Computed values

Nb4BaO10 [P1] / r2SCAN meta-GGA / total magnetic moment per atom 0.0 μB per atom
BaZnIn [Pnma] / r2SCAN meta-GGA / total magnetic moment per atom 0.0 μB per atom
Y2Te [I4/mmm] / r2SCAN+rVV10, from the optical spectrum / plasma frequency ω_p of the free electrons 3.01 eV
ZnCa2Si [Amm2] / r2SCAN meta-GGA / volume per atom 25 A^3/atom
CrMnMg30O32 [P4/mmm] / r2SCAN+U (remark: without scattering by spins) / a-axis lattice thermal conductivity κ_lat at 300 K (r2SCAN+U, phonon BTE) 24.27 W/mK / lattice contribution to the thermal conductivity along b at 300 K (Peierls–Boltzmann equation, r2SCAN with a Hubbard U correction) 24.27 W/mK / κ_ph ∥ c (300 K, BTE, r2SCAN with Hubbard U) 21.68 W/mK / maximum directional κ_L at 300 K from the r2SCAN+U phonon Boltzmann transport equation 24.27 W/mK / κ_l,avg (300 K, isotopically pure, BTE, r²SCAN+U) 24.15 W/mK
Au3Mg2Y [P-3m1] / r2SCAN meta-GGA / bulk modulus B 85 GPa
GaSc2As [Cmcm] / r2SCAN, from the optical spectrum / plasma frequency ω_p of the free electrons 2.84 eV
HgAgAsO4 [Cmcm] / Meep, on r2SCAN with the gap of HSE06 / wire-grid polarisation extinction ratio for 248 nm light 8.6 dB / WGP transmittance at 248 nm 70 %
HgAg2SiO4 [Fmm2] / r2SCAN+rVV10 with independent particles and HSE06's gap, at long wavelengths / static birefringence Δn (IPA) 0.116 / n(0) (IPA) 2.12
Na2Mg5In3 [I4/mmm] / linear response in r2SCAN / λ_e-ph 0.30
wurtzite BeO [P63mc] / Boltzmann equation in the hybrid HSE06 / HSE06 BTE fraction of phonon thermal conductivity arising from intermode tunneling at 300 K 0.00 % / highest-to-lowest directional ratio of lattice thermal conductivity κ_l at 300 K obtained by solving the BTE with HSE06 1.01 / κ_L along the lowest-κ direction at 300 K (HSE06, BTE) 386.10 W/mK / HSE06 mean relative line width of the phonon modes at 300 K from the Peierls-Boltzmann equation 0.20 % / HSE06 lattice thermal conductivity κ_lat at 300 K, averaged over x, y and z 388.9 W/mK; vs experiment: thermal conductivity = 250 W/(m K) (substrate)
BaW2O4(PO4)2 [P21/c] / r2SCAN meta-GGA / volume per atom 14 A^3/atom
Mg2MnP2O8 [P21/c] / harmonic phonons (r2SCAN+U, with PBEsol+U's Born charges) / r2SCAN+U frequency of the lowest zone-center optical mode (imaginary reported as negative) 89 cm^-1 / centroid of the r2SCAN+U phonon DOS 484 cm^-1 / zero-point vibrational energy (ZPVE) calculated with r2SCAN+U 90.0 meV atom⁻¹ / highest r2SCAN+U phonon frequency 1183 cm^-1 / r2SCAN+U lattice heat capacity per unit volume at 298 K in the harmonic approximation 2.15 MJ/(m³·K)
Tl2Cu3Se6O18 [P-1] / r2SCAN+U / volume per atom 14 A^3/atom; vs experiment: volume = 14.19 Å³/atom (diffraction)
wurtzite BeTe [P63mc] / G0W0@r2SCAN / G0W0 Fermi surface complexity factor for holes 1.0 / G₀W₀ quasiparticle hole mass in the direction of smallest mass 0.29 m₀ / one-shot GW effective mass of holes in the heaviest direction 0.75 m₀ / assured N_v*K* for holes from single-shot GW 1.0 / assured m*_DOS,h (G₀W₀) 0.37 m₀
Zr5O2 [C2/c] / r2SCAN meta-GGA / bulk modulus B 151 GPa
Fe3Se4S2 [Pm], (100)-oriented surface, NM calculation / r2SCAN meta-GGA (remark: may be polar) / surface energy 0.9 J/m^2
In5AgSe8 [P-42m] / Boltzmann equation in r2SCAN+rVV10 / proportion of κ_L due to wave-like phonon tunnelling at 300 K (Boltzmann equation, r2SCAN) 6.27 % / r2SCAN+rVV10 anisotropy ratio (max/min) of the lattice thermal conductivity at 300 K 2.6 / lowest directional κ_L at 300 K (r2SCAN+vdW) 0.90 W/mK / mean relative phonon linewidth at 300 K (dispersion-corrected r2SCAN) 2.0 % / r2SCAN BTE lattice thermal conductivity at 300 K, averaged over x, y and z 1.86 W/mK
Ga2S3 [Imm2] / PBEsol, with the gap widened to HSE06's / electronic part of the relative permittivity after widening the bandgap to that of HSE06 5.2 / static permittivity ε_s (HSE06-corrected band gap) 9.0
Gd(CN2)F [Cmcm] / r2SCAN meta-GGA / bulk modulus B 87 GPa
InPd2Y [P63/mmc], (11-21)-oriented surface / r2SCAN meta-GGA / work function φ 3.8 eV
Hg2La [P6/mmm] / rev-vdW-DF2 / crystal density 11.51 g/cm3 / formation energy ΔE_cp relative to the most competing phases -17 meV atom⁻¹ / total density of states (TDOS) at E_F 0.75 per eV per atom
AlCdCuS3 [Cm] / a thermal average over PBEsol's bands (fitted to HSE06's) / electron conductivity mass m*_c from the HSE06 band structure 0.235 m₀
YAM (Al2Y4O9) / HSE06 hybrid DFT / calculated minimum direct energy gap 6.08 eV / calculated E_gap with SO coupling 6.03 eV